{"compound": "orthorhombic TaRuNiCu", "space_group": "Pmmm, orthorhombic", "method": "DFT-PBEsol", "mean atomic volume [Å³ per atom]": 13.0}
{"compound": "tetragonal RuNi₂Ge₃", "space_group": "P4/mmm, tetragonal", "method": "SevenNet-0 (machine-learned potential)", "mean atomic volume [Å³ per atom]": 13.6}
{"compound": "tetragonal Pt₂AuIn", "space_group": "P4/mmm, tetragonal", "method": "PET-OMat-S (machine-learned potential)", "mean atomic volume [Å³ per atom]": 17.2}
{"compound": "hexagonal BaSr", "space_group": "P6₃/mmc, hexagonal", "method": "MS-B86bl", "mean atomic volume [Å³ per atom]": 63.3}
{"compound": "tetragonal Pb₅S₄Se", "space_group": "I4/mmm, tetragonal", "method": "r²SCAN+rVV10", "mean atomic volume [Å³ per atom]": 26.8}
{"compound": "monoclinic K₂S₂O₅", "space_group": "P2₁/m, monoclinic", "system": "(001) biaxial strain, ε = -2.25%", "lab value": "unstrained K2S2O5 (P21/m): volume 17.50 Å³/atom (diffraction)", "method": "SOGGA", "mean atomic volume [Å³ per atom]": 17.3}
{"compound": "rhombohedral NiO", "space_group": "R-3m, rhombohedral", "system": "-3% strain applied along the [1-100] axis", "lab value": "unstrained NiO (Fm-3m): volume 9.11 Å³/atom (diffraction)", "method": "DFT-r2SCAN", "mean atomic volume [Å³ per atom]": 8.9}
{"compound": "RbKTl2Br3Cl", "space_group": "Pm", "method": "DFT-r2SCAN", "mean atomic volume [Å³ per atom]": 37.0}
{"compound": "wurtzite-stannite Cu₂CdSiS₄", "system": "-0.75% strain applied along the [010] axis", "lab value": "unstrained Cu2CdSiS4 (Pmn21): volume 19.24 Å³/atom (diffraction)", "method": "DFT-PBEsol", "mean atomic volume [Å³ per atom]": 18.6}
{"compound": "tetragonal Cu₂AlBSe₄", "space_group": "I-4, tetragonal", "system": "-3% strain applied along the [001] axis", "method": "PET-MAD-S 1.6 (machine-learned potential)", "mean atomic volume [Å³ per atom]": 19.1}
{"compound": "monoclinic InSbS₃", "space_group": "C2/m, monoclinic", "method": "PET-MAD-S 1.6+D3(BJ) (machine-learned potential)", "mean atomic volume [Å³ per atom]": 24.1}
{"compound": "TiNbMo2", "space_group": "Fm-3m", "method": "DFT (LDA)", "mean atomic volume [Å³ per atom]": 15.5}
{"compound": "monoclinic Ga₂InNAs₂", "space_group": "Cm, monoclinic", "method": "DFT-r2SCAN", "mean atomic volume [Å³ per atom]": 19.9}
{"compound": "rhombohedral Pb₃CdS₂Se₂", "space_group": "R3m, rhombohedral", "method": "r²SCAN+SOC", "mean atomic volume [Å³ per atom]": 26.3}
{"compound": "triclinic H₂ScBr₅", "space_group": "P1, triclinic", "method": "rVV10", "mean atomic volume [Å³ per atom]": 25.5}
{"compound": "orthorhombic Mo₂NiRh", "space_group": "Cmmm, orthorhombic", "method": "DFT-r2SCAN", "mean atomic volume [Å³ per atom]": 13.8}